DFT results

Task: estimate the DFT-r2SCAN result for KCuO3 in Pm-3m.
Answer: density 4.30 g/cm³, energy above competing phases 494 meV/atom, cohesive energy 3.09 eV/atom and states at Fermi level 0.92 per eV per atom

Q: What does the Bethe-Salpeter equation (on r2SCAN's bands) give for PbSnOF2 in No. 12?
A: The binding energy of the lowest singlet exciton by the Bethe-Salpeter equation is 0.335 eV and the height of the lowest singlet exciton above the lowest triplet is 450.9 meV.

Task: estimate the DFT-r2SCAN result for monoclinic MoO2 in No. 14.
Answer: volume 11 Å³ per atom
In experiments on it, the volume is 10.96 Å³/atom (diffraction).

Q: What does DFT-HSE06 give for CaAl2O4 in No. 227?
A: The volume is 11 Å³ per atom.
Measurements on CaAl2O4 (P21/c) find a volume of 12.76 Å³/atom (diffraction).

Q: What does DFT-HSE06 give for NaBeSb in No. 194?
A: The volume is 23 Å³ per atom.
Experimentally, NaBeSb (P63/mmc) has a volume of 23.10 Å³/atom (diffraction).

Q: What does DFT-r2SCAN give for Na2HgO2 in No. 139?
A: The formation energy is -1.2 eV per atom.

Task: estimate the DFT-r2SCAN result for OsSn2 in No. 225.
Answer: density 11.02 g/cm³, cohesive energy 4.65 eV/atom and states at Fermi level 0.91 per eV per atom

Q: What does DFT-r2SCAN give for KLiHgS2 in No. 156?
A: The electronic permittivity by r2SCAN is 5.16.

Task: estimate the DFT-HSE06 result for NaIn(CO3)2 in C2/c.
Answer: static dielectric constant 8

Task: estimate the r2SCAN with independent particles and HSE06's gap result for NaTaO3 in No. 148 (gap: HSE06, wavelength: 589, thickness: 500).
Answer: spread of the onset of absorption between polarisations 0.00 eV, absorption coefficient at 589 nm 0.00 per μm, electronic permittivity by independent particles 3.55 and Abbe number 39.9

Q: What does DFT-HSE06 give for Na3LuI6 in No. 5?
A: The calculated least direct gap is 4.61 eV.

Q: What does DFT-r2SCAN give for Tc2O7 in No. 61?
A: The density is 3.58 g/cm³, the energy above competing phases is -91 meV/atom and the cohesive energy is 4.98 eV/atom.
In the lab, Tc2O7 (Pbca) shows a density of 3.5 g/cm³.